NaLiV2O6 (C2/c): theory against experiment

Volume. Calculations give 12.51 Å³/atom with r2SCAN+U, 13.32 Å³/atom with r2SCAN meta-GGA, 14.39 Å³/atom with PBE+U, 14.29 Å³/atom with DFT (PBE), 13.47 Å³/atom with DFT (PBEsol), 14.56 Å³/atom with MACE-MPA-0 (machine-learned potential), 12.48 Å³/atom with the RPA on the volume (on PBEsol's orbitals), 14.4 Å³/atom with PET-OMat-S (machine-learned potential) and 12.19 Å³/atom with r2SCAN+rVV10. Measurements give 13.27 Å³/atom (diffraction).